DFT results

hcp Ti / MEAM (force field) / cell volume per atom 17.4 Å^3/atom; vs observed: volume = 17.64 Å³/atom (diffraction)
AgBaAs (P63/mmc, no. 194) / LDA / cell volume per atom 25.9 Å^3/atom; vs observed: volume = 27.32 Å³/atom (diffraction)
ReWSe4 (P21/m, no. 11) / optB88-vdW / cell volume per atom 21.8 Å^3/atom
HfTiSe4 (P-3m1, no. 164) / rev-vdW-DF2 / cell volume per atom 23.1 Å^3/atom
PbGeTi2O6 (I4mm, no. 107), -1% biaxial strain in the (001) plane / PET-OMat-S (machine-learned potential) / cell volume per atom 14.0 Å^3/atom
ScLaO3 (P63/mmc, no. 194) / PBEsol / cell volume per atom 14.8 Å^3/atom; vs observed: ScLaO3 (Pnma): volume = 13.31 Å³/atom (diffraction)
AlGa2InP4 (Amm2, no. 38) / GFN1-xTB (tight binding) / cell volume per atom 22.9 Å^3/atom
Cd2PI (P3m1), +1% uniaxial strain along [11-20] / LDA / cell volume per atom 30.3 Å^3/atom